Calculated properties

Q: What does LDA give for LaAg2GeSi (I4mm) (biaxially strained by -1.2% in the (001) plane)?
A: The density of states within about 0.2 eV of the Fermi level is 0.251 states/eV per atom.

Q: What does MS1 give for NiRh2Ga3 (P4/mmm)?
A: The computed band gap is 0.00 eV.

Task: estimate the r²SCAN result for Zr2PdNiCu2In2 (P-4m2).
Answer: volume 16.5 Å³/atom

Q: What does GGA-PBEsol give for Al5N2As3 (I-4m2)?
A: The volume is 16.7 Å³/atom.

Q: What does r²SCAN give for TaAu5 (C2/m) (3 GPa)?
A: The longest distance from Au to its first shell of neighbours is 3.133 Å and the change in volume is -1.844 %.

Task: estimate the PET-OMat-S (machine-learned potential) result for Sn5S4Te (R-3m).
Answer: bulk modulus 52 GPa

Task: estimate the rVV10 result for Cu2VS4 (P-42m) (+1.6% biaxial strain in the (001) plane).
Answer: lowest optical phonon at the zone centre (negative if imaginary) 76.26 cm⁻¹

Q: What does r2SCAN+D3(BJ) give for TiW2C2 (Immm)?
A: The formation energy is -0.38 eV/atom.

Q: What does HSE give for MgZn3Se2Te2 (P3m1) (4 GPa)?
A: The change in volume is -6.772 %.

Q: What does AK13 give for Ti3Si5C8 (P3m1)?
A: The hole mass (harmonic mean over directions) is 0.684 m_e.

Q: What does r²SCAN give for Sc2AgF8 (C2/m)?
A: The formation energy is -3.35 eV/atom.

Q: What does r²SCAN give for Al3BP3Sb (Amm2)?
A: The lattice constant a is 3.830 Å, the lattice constant b is 7.654 Å, the lattice constant c is 10.96 Å, the density is 3.169 g/cm³ and the mean distance to the nearest neighbour is 2.220 Å.

Q: What does r²SCAN give for HfGaAl (P-6m2)?
A: The formation energy is -0.38 eV/atom.

Q: What does vdW-DF-cx give for Re2SSe3 (P-3m1) (remark: without LO-TO splitting)?
A: The highest zone-center phonon frequency is 341 cm-1.

Q: What does TM give for Ti4N3O (Cmmm)?
A: The formation energy is -2.05 eV/atom.

Task: estimate the PET-MAD-S 1.6 (machine-learned potential) result for Ag2InGaSe4 (I-4).
Answer: volume 26.4 Å³/atom

Q: What does PBEsol on HSE06 bands with spin–orbit coupling give for SrMg2N2 (P-3m1)?
A: The electron mobility at 300 K (mean over directions) is 291.1 cm²/(V s), the electron mobility at 300 K (in the basal plane) is 265.6 cm²/(V s), the electron mobility at 300 K (along c) is 342.1 cm²/(V s), the electron mobility at 300 K (along the stress) is 265.6 cm²/(V s) and the electron mobility at 300 K (across the stress, on average) is 303.8 cm²/(V s).

Task: estimate the GGA-PBEsol result for CaNi2PdZn2 (P-3m1).
Answer: elastic constant C33 88.76 GPa, elastic constant C44 31.38 GPa, Poisson's ratio (Hill average) 0.302, longitudinal speed of sound in a polycrystal 4.478 km/s, transverse speed of sound in a polycrystal 2.383 km/s and elastic Debye temperature 317.4 K

Task: estimate the r²SCAN result for Tl2ZrF6 (P-3m1) (+3% biaxial strain in the (0001) plane, other dimensions held).
Answer: mean distance to the nearest neighbour 2.191 Å, shortest distance from F to its first shell of neighbours 2.023 Å and longest distance from F to its first shell of neighbours 2.023 Å

Q: What does rev-vdW-DF2 give for Lu2PdAg (P4/mmm)?
A: The density of states within about 0.2 eV of the Fermi level is 0.653 states/eV per atom.

Task: estimate the r²SCAN result for BiAsO4 (I41/a) (-1% biaxial strain in the (110) plane).
Answer: static dielectric constant 30.7

Task: estimate the MACE-MPA-0+D3(BJ) (machine-learned potential) result for Ba2SrO3 (Immm).
Answer: shear modulus (Hill average) 41.99 GPa, Young's modulus (Hill average) 106.1 GPa, Poisson's ratio (Hill average) 0.263, longitudinal speed of sound in a polycrystal 4.781 km/s, transverse speed of sound in a polycrystal 2.710 km/s and elastic Debye temperature 331.3 K

Q: What does GAM give for TiTa4Mo (C2/m) (uniaxially strained by +0.75% along [100])?
A: The density of states within about 0.2 eV of the Fermi level is 1.271 states/eV per atom.

Q: What does MACE-MPA-0 (machine-learned potential) give for V3Nb3Pt2 (Pmm2)?
A: The lowest optical phonon at the zone centre (negative if imaginary) is 68.64 cm⁻¹.

When Hf3Ge (P42/n) is measured, the resistivity is 150 μΩ cm (polycrystal, 293 K, four-probe).
Q: What does GGA-PBEsol give for Hf3Ge (Pm-3m)?
A: The phonon-limited resistivity at 300 K is 36.3 μΩ cm.

Q: What does r²SCAN give for BaSrCa2Sb2O (I4mm) (remark: without LO-TO splitting)?
A: The highest zone-center phonon frequency is 305 cm-1.

Q: What does GGA-PBEsol give for Ca10CuAg (I4/mmm) (biaxially strained by +1.2% in the (110) plane)?
A: The density of states within about 0.4 eV of the Fermi level is 1.053 states/eV per atom, the energy relative to the unstrained cell is 1.538 meV/atom and the mean in-plane stress, positive in tension is 0.538 GPa.

Task: estimate the rMS-RPBEl result for SbB3P2As2 (P3m1).
Answer: volume 15.8 Å³/atom

Task: estimate the GGA-PBEsol result for AlBNP (Pmc21) (-1.5% biaxial strain in the (100) plane) (remark: without LO-TO splitting).
Answer: highest zone-center phonon frequency 916 cm-1

Experimentally, unstrained WO3 (P21/c) has a volume of 13.22 Å³/atom (diffraction).
Q: What does r²SCAN give for WO3 (Pbcm) (-1.5% uniaxial strain along [100])?
A: The volume is 13.9 Å³/atom.

Task: estimate the HSE result for Mg2MnI6 (C2/m) (remark: doubtful: it includes the strain energy of another functional's geometry).
Answer: formation energy -1.20 eV/atom

Q: What does r²SCAN give for LaZnGa2 (P4/mmm)?
A: The formation energy is -0.36 eV/atom.